DFT results

PW91 run on Si-XII (10-10) surface, 8.9 Å slab, dangling bonds saturated with H finished: CBM depth below vacuum = 3.96 eV
PBE run on LiAg, (110) film, about 13 Å thick, with Ti for the outermost Li (remark: doubtful) finished: density of states within about 0.2 eV of the Fermi energy = 0.760 states/eV per atom
LDA run on orthorhombic Sb2Se3, 2D sheet, 1 ML finished: E_vac − E_VBM = 5.45 eV [lab value: Sb2Se3 (orthorhombic, Pbnm setting, Pnma): ionisation energy = 5.13 eV ((100) face, XPS valence band edge and secondary electron cut-off)]
PBE run on trigonal Sn2Si3C4Ge (#156), neutral germanium-on-carbon antisite defect (next to 1 Si), 40-atom cell, chemical potentials of the pure elements finished: formation energy = 2.88 eV
LDA run on beta-TaNO (P21/c), (001) surface, 7.6 Å film finished: E_vac − E_VBM = 7.20 eV
PBE0@PBE run on hexagonal GeO2 (0001) surface, thickness t = 9.5 Å finished: CBM depth below vacuum = 3.79 eV
rev-vdW-DF2 run on rhombohedral SnMgTiTe4 (#160), 2D sheet, N = 2 layers finished: density of states within about 0.2 eV of the Fermi energy = 0.527 states/eV per atom, electron spin polarization in an energy window around EF = 54.95 %, maximum spin magnetic moment on a single atom = 0.507 Bohr magnetons
PBEsol run on SnS2, 2D sheet finished: CBM depth below vacuum = 5.20 eV
PBEsol run on rhombohedral InGaAl2Sb4 (11-20) surface (#160), thickness t = 8.8 Å finished: surface energy = 0.53 J/m²
PBEsol run on monoclinic ZnAl2Se4 (#5) finished: volume per atom = 23.6 Å³/atom [lab value: ZnAl2Se4 (I-4): volume = 23.58 Å³/atom (diffraction)]
MACE-MPA-0+D3(BJ) (machine-learned potential) run on cubic Hf4SiGe3O16 (#215) finished: volume per atom = 24.9 Å³/atom
HSE06+D3(BJ) run on monoclinic Ge3Si3N8 (#5), substitutional bismuth on the silicon site (site 2 of 2), site fraction 1/6 finished: calculated largest eigenvalue gap in the neighborhood of the Fermi level = 1.143 eV, calculated energy separation between the highest filled and lowest empty states = 0.804 eV, total magnetization of the cell = 0.996 Bohr magnetons, maximum spin magnetic moment on a single atom = 0.198 Bohr magnetons
PBEsol run on monoclinic Cd3ZnSSe3 (010) surface (#8), thickness t = 10.4 Å finished: CBM depth below vacuum = 4.26 eV
PBE run on hexagonal RuIr (#187) (remark: doubtful: it includes the strain energy of another functional's geometry) finished: E_f = -0.02 eV atom⁻¹
BLYP run on rhombohedral YGaO3 (#167) finished: average electron effective mass = 0.49 m0
PBEsol run on behierite (BTaO4), (110) slab, thickness t = 4.4 Å finished: mean nearest-neighbor separation = 1.586 Å, geometric slab thickness excluding atomic radii = 4.010 Å, minimum distance between any two atoms = 1.469 Å